Computed values

In experiments on MgTi2O5 (Cmcm), the volume is 11.37 Å³/atom (diffraction). karrooite (MgTi2O5) was studied in HSE06, where its V/N equals 11 Å³/atom.
bertrandite (Be4Si2O7(OH)2) was studied in optB86b-vdW, where its C33 equals 225 GPa, its C44 equals 91.4 GPa and its C66 equals 61.0 GPa.
SrAuSi3 [No. 107] was studied in r²SCAN, corrected for spin-orbit coupling, where its formation energy per atom equals -0.4 eV/atom.
Within revPBE+D3, cubic double perovskite Sr2AlNbO6 is found to have a V/N of 12 Å³/atom.